BaCa₂F₆ [#71]
functional: HSE06@PBE
computed Eg (direct): 8.839 eV

calcium hydride bromide [#129]
functional: PET-OMAD-S+D3(BJ) (machine-learned potential)
cell volume per atom: 17.5 Å³ per atom
experiment: volume 19.62 Å³/atom (diffraction)

Mo₂SSe₃ [#10], nanosheet, 2 layers
functional: LAK
E_vac − E_CBM: 4.22 eV

NbAs2 [C2/m], (100) surface, 8.2 Å film
functional: DFT-PBEsol
remark: doubtful: it includes the strain energy of another functional's geometry
γ_surf: 1.59 J/m2

Sc3AlN4 [C2/m], (010) surface, 7.7 Å film
functional: DFT (LDA)
E_vac − E_CBM: 3.25 eV

Ba₂SrTi₃O₉ [#99], neutral Ti vacancy (site 3 of 3), 30-atom cell, from the pure elements
functional: r²SCAN+rVV10
remark: doubtful: it includes the strain energy of another functional's geometry
formation energy E_f: 15.60 eV

orthorhombic indium monosulfide [#58], (001) surface plane, 7.9 Å film
functional: HSE06@PBE
computed Eg (direct): 2.042 eV
experiment: bulk InS (Pnnm): smallest direct gap 2.44 eV (single crystal, 300 K, optical measurements)

α-TiNBr [Pmmn], sheet, 2 layers
functional: DFT-HSE06
E_vac − E_CBM: 5.34 eV

Fe₂Co₃ [#139], (001) surface plane, 21.3 Å film
functional: PW91
average DOS within approximately ±0.2 eV of the Fermi level: 0.665 states/eV per atom
spin polarisation of the electronic states near the Fermi level: -57.92 %
highest spin magnetic moment among all atomic sites: 2.790 μB

stannite-type CZTSe, substitutional I on the Se site, 1 in 20
functional: DFT-PBE
unit-cell edge length a: 5.812 Å
unit cell dimension c: 11.57 Å
mean distance between the dopant and its 4 nearest neighbours: 2.836 Å
relative change in volume per atom: 1.910 %

vacancy-ordered double perovskite cesium hexachlorostannate(IV), (110) surface plane, 11.0 Å film
functional: DFT-PBEsol
γ_surf: 0.10 J/m2

FeRu [#227], (001) surface plane, 7.3 Å film
functional: r²SCAN+rVV10
remark: not the ground state; doubtful
work function Φ: 4.72 eV

Cd₂SeTe [#160], (112̄0) surface plane, 6.7 Å film
functional: HSE06@PBE
computed electronic band gap: 2.15 eV

HfMo₂ [#227], neutral C interstitial, 24-atom cell
functional: DFT-PBE
average DOS within approximately ±0.4 eV of the Fermi level: 0.608 states/eV per atom

AlGa₃N₄ [#221]
functional: DFT (LDA)
excess enthalpy over a mechanical mixture of Fm3̄m AlN and Fm3̄m GaN: 25.71 meV per atom

K₂NaTaNb₂O₉ [#6]
functional: MACE-MPA-0+D3(BJ) (machine-learned potential)
cell volume per atom: 13.0 Å³ per atom